First-principles data

Within r2SCAN+D3(BJ), ordered CsLaS0.5Se1.5 (P3m1) is found to have a formation enthalpy of -2.14 eV atom⁻¹.

Within HSE06, Sb2GaN2As (P3m1) is found to have a formation enthalpy of 0.49 eV atom⁻¹.

Within MACE-MPA-0 (machine-learned potential), Lu2Mn3NiSi4 (C222) is found to have a formation enthalpy of -0.68 eV atom⁻¹.

Within PBEsol, MgHg3SeTe3 (R3m) is found to have a formation enthalpy of -0.37 eV atom⁻¹.

RhCuAl2 (Fm-3m) was studied in PBEsol, where its formation enthalpy equals -0.63 eV atom⁻¹.

Within PET-OMAD-S (machine-learned potential), Ba2SrMg2P4 (C2/m) is found to have a formation enthalpy of -0.98 eV atom⁻¹.

VInO2 (R-3m) was studied in HSE06 (remark: doubtful: the cells may be in different spin or electronic states, so their differences needn't come from the stated change), where its formation enthalpy equals -2.00 eV atom⁻¹.

Within PET-OMat-S (machine-learned potential), ZrPd2P2 (P-3m1) is found to have a formation enthalpy of -0.85 eV atom⁻¹.

Within optB86b-vdW, ordered Hf0.5Zr1.5TaN3 (P-6m2) is found to have a formation enthalpy of -1.70 eV atom⁻¹.

La2HfN (Immm) was studied in HSE06, where its formation enthalpy equals -0.76 eV atom⁻¹.

Within PBEsol, MoIr2CuAl4 (P4mm) is found to have a formation enthalpy of -0.52 eV atom⁻¹.

LaCuGa (C2/m) was studied in LDA (remark: doubtful: it includes the strain energy of another functional's geometry), where its formation enthalpy equals -0.41 eV atom⁻¹.

Within HSE06, In2GeSTe2 (P3m1) is found to have a formation enthalpy of -0.24 eV atom⁻¹.

V4Au2CN (P-3m1) was studied in LDA, where its formation enthalpy equals -0.69 eV atom⁻¹.

BaSr2SiO5 (Fmmm) was studied in optB88-vdW (remark: doubtful: it includes the strain energy of another functional's geometry), where its formation enthalpy equals -3.21 eV atom⁻¹.

Hf2Zr3NbN6 (P-6m2) was studied in r2SCAN, where its formation enthalpy equals -1.77 eV atom⁻¹.

ScPtRhZn (I-4m2) was studied in r2SCAN, where its formation enthalpy equals -0.95 eV atom⁻¹.

Within WC, Ga3AlPBi3 (Pmm2) (remark: doubtful: it includes the strain energy of another functional's geometry) is found to have a formation enthalpy of -0.04 eV atom⁻¹.

Within OFR2, NbMo2CN2 (Amm2) (remark: doubtful: it includes the strain energy of another functional's geometry) is found to have a formation enthalpy of -0.80 eV atom⁻¹.

Within HSE06, TiMoC (Cm) (remark: doubtful: it includes the strain energy of another functional's geometry) is found to have a formation enthalpy of -0.56 eV atom⁻¹.

Within AM05, VOsSb (F-43m) is found to have a formation enthalpy of -0.01 eV atom⁻¹.

Cd2Pt3Si (R-3m) was studied in SevenNet-0 (machine-learned potential), where its formation enthalpy equals -0.51 eV atom⁻¹.

Within SCAN+rVV10, Ba2SrRuS6 (R-3) (remark: not the ground state; doubtful: it includes the strain energy of another functional's geometry) is found to have a formation enthalpy of -1.39 eV atom⁻¹.

Within HSE06, Cd3ZnSe2Te2 (R3m) is found to have a formation enthalpy of -0.67 eV atom⁻¹.

Within optB88-vdW, Pt4ZnGe2 (P4/mmm) (remark: doubtful: it includes the strain energy of another functional's geometry) is found to have a formation enthalpy of -0.21 eV atom⁻¹.

Within MS2, MgTiGa2 (P4/mmm) is found to have a formation enthalpy of -0.35 eV atom⁻¹.

Within optB88-vdW, BSi2As (I-42d) (remark: doubtful: it includes the strain energy of another functional's geometry) is found to have a formation enthalpy of -0.05 eV atom⁻¹.

AgCuZnPbSe4 (I-4) was studied in PET-OMat-S (machine-learned potential), where its formation enthalpy equals -0.31 eV atom⁻¹.

CaScCu2Si2 (P-3m1) was studied in r2SCAN-L, where its formation enthalpy equals -0.53 eV atom⁻¹.

ordered In0.5Al0.5As0.25Sb0.75 (P-4m2) was studied in HSE06, where its formation enthalpy equals -0.28 eV atom⁻¹.

Within OFR2, BaMgC2O6 (R-3) is found to have a formation enthalpy of -2.18 eV atom⁻¹. Measurements on BaMgC2O6 (R-3c) find a formation enthalpy of -2351 kJ/mol, or -2.437 eV/atom (298.15 K, temperature dependence of the solubility product).

ScAlSn (Cmcm) was studied in rSCAN, where its formation enthalpy equals -0.43 eV atom⁻¹.